Computed values

Task: estimate the PBEsol result for a (10-10)-oriented 2H-SiC surface (H-capped slab of thickness 10.6 Å).
Answer: CBM depth below vacuum 2.3 eV

Q: What does PBE give for a (100)-oriented SnGe4Si surface in Imm2 (H-capped slab of thickness 6.1 Å)?
A: The CBM depth below vacuum is 3.5 eV.

Q: What does PBE give for a thin (100)-oriented layer of ZrO2 (approximately 9 Å thick, with Sn on the outermost Zr sites)?
A: The CBM depth below vacuum is 5.1 eV.

Task: estimate the PBE+D3(BJ) result for the (11-20) surface of InB3P2Sb2 in R3m (3.7 Å film).
Answer: CBM depth below vacuum 3.9 eV

Q: What does HSE06@PBE give for a (010)-oriented NbYO4 surface in Imm2 (6.6 Å thick film)?
A: The CBM depth below vacuum is 2.3 eV.

Q: What does LDA give for a (11-20)-oriented wurtzite ZnTe surface (8.7 Å thick film)?
A: The CBM depth below vacuum is 3.5 eV.
Experimentally, ZnTe (F-43m) has an electron affinity of 3.5 eV (300 K).

Task: estimate the PBE result for a thin (001)-oriented layer of SiO2 (approximately 9 Å thick, with Te on the outermost O sites).
Answer: CBM depth below vacuum 4.1 eV

Task: estimate the PBEsol result for a (110)-oriented LiNaSe surface in F-43m (9.2 Å thick film) (remark: doubtful: the cells may differ in a second way, such as a distortion that only some of them made, so their differences needn't come from the stated change).
Answer: CBM depth below vacuum 2.1 eV

Task: estimate the optB88-vdW result for a (11-20)-oriented ZnMgPI surface in P3m1 (4.3 Å thick film).
Answer: CBM depth below vacuum 3.2 eV

Task: estimate the PBE result for a (001) film of BaLa2HfO6 (about 9 Å thick (on the ordered crystal's own axes), with Bi for the outermost La).
Answer: CBM depth below vacuum 2.4 eV

Q: What does r²SCAN give for the (11-20) surface of In4GaSb5 in R3m (4.6 Å film)?
A: The CBM depth below vacuum is 3.8 eV.

Q: What does PBE0@PBE give for a two-dimensional crystal of ordered In0.75Ga0.25Se0.75S0.25 in Pm (2-layer slab) (remark: doubtful)?
A: The CBM depth below vacuum is 3.8 eV.

Q: What does PBEsol give for a (10-10)-oriented wurtzite HgS surface (10.8 Å thick film)?
A: The CBM depth below vacuum is 5.1 eV.

Task: estimate the revPBE result for a (11-20)-oriented ordered Mg0.5Zn0.5O surface in P3m1 (4.9 Å thick film).
Answer: CBM depth below vacuum 3.2 eV

Task: estimate the PBEsol result for a thin (11-20)-oriented layer of ordered Hg0.5Cd0.5Se (slab thickness of about 9 Å).
Answer: CBM depth below vacuum 4.7 eV

Task: estimate the LDA result for a sheet of GeSe.
Answer: CBM depth below vacuum 3.5 eV

Q: What does r²SCAN give for a thin (11-20)-oriented layer of MgSe (approximately 8 Å thick, with Te on the outermost Se sites)?
A: The CBM depth below vacuum is 3.0 eV.

Q: What does rev-vdW-DF2 give for a two-dimensional crystal of α-SnSe in Pnma (3-layer slab)?
A: The CBM depth below vacuum is 3.8 eV.
Experiment gives SnSe (orthorhombic (GeS-type, Pnma)) an electron affinity of 4.03 eV ((100) face, photoemission plus optical absorption).

Q: What does r²SCAN give for a (11-20)-oriented SnZnAsSb surface in R3m (8.5 Å thick film)?
A: The CBM depth below vacuum is 4.4 eV.

Task: estimate the r²SCAN result for the (10-10) surface of w-BN in P63mc (11.0 Å film).
Answer: CBM depth below vacuum 2.3 eV
When BN (cubic, F-43m) is measured, the electron affinity is -0.3 eV.

Task: estimate the PBE result for the (100) surface of CoP2 in P21/c (10.1 Å film).
Answer: CBM depth below vacuum 5.1 eV

Task: estimate the PBEsol result for a (110)-oriented BiCoTi surface in F-43m (6.3 Å thick film).
Answer: CBM depth below vacuum 4.2 eV

Task: estimate the PBEsol result for a (11-20)-oriented HgCaF2I2 surface in R-3m (5.9 Å thick film).
Answer: CBM depth below vacuum 4.0 eV

Task: estimate the PBE result for a (11-20)-oriented ordered GeS0.5Te0.5 surface in R3m (4.0 Å thick film).
Answer: CBM depth below vacuum 3.9 eV